Calculations on YZnFeO4 (yttrium zinc iron oxide) in #160 with PET-OMat-S (machine-learned potential) yield a volume of 13 Å³ per atom. Calculations on GeSi3O8 in #5 with SevenNet-0+D3(BJ) (machine-learned potential) yield a volume of 14 Å³ per atom. Calculations on intermetallic CoPtCu in #156 (+1.6% biaxial strain in the (0001) plane) with DFT-PBEsol yield a volume of 13 Å³ per atom. With TPSS, we obtain for Al5P4Bi in I-4 a volume of 23 Å³ per atom. With DFT (LDA), we obtain for Zn4Ta2O9 in P-3c1 a volume of 11 Å³ per atom. Calculations on ThCoGa4 in Cmcm (-3% uniaxial strain along [001]) with r2SCAN+SOC yield a volume of 17 Å³ per atom. Calculations on PbHfO3 (lead hafnium oxide) in #99 with PET-OMAD-S (machine-learned potential) yield a volume of 14 Å³ per atom. In experiments on PbHfO3 (Pbam), the volume is 13.97 Å³/atom (diffraction). Calculations on Ti6BSi2 in #189 (+0.8% biaxial strain in the (0001) plane) with DFT-PBEsol yield a volume of 14 Å³ per atom. In experiments on unstrained Ti6BSi2 (P-62m), the volume is 14.86 Å³/atom (diffraction). Calculations on intermetallic TaWMo in #42 (+1.6% biaxial strain in the (001) plane) with DFT (LDA) yield a volume of 16 Å³ per atom. Calculations on Eu2V2O5 (europium vanadium oxide) in #46 with PBE+U yield a volume of 14 Å³ per atom. With DFT-PBEsol, we obtain for alpha-SnWO4 (-2.4% biaxial strain in the (010) plane) a volume of 13 Å³ per atom. Measurements on unstrained SnWO4 (Pnna) find a volume of 13.65 Å³/atom (diffraction). With DFT-PBEsol, we obtain for antifluorite Rb2S (-3% biaxial strain in the (001) plane) a volume of 36 Å³ per atom. Experiment gives unstrained Rb2S (Fm-3m) a volume of 37.31 Å³/atom (diffraction).